Benchmark for Gd2(BO3)F3 (P21/c)

### Volume
| source | value | notes |
|---|---|---|
| r2SCAN | 11.82 Å³/atom | calculated |
| measured | 11.89 Å³/atom | diffraction |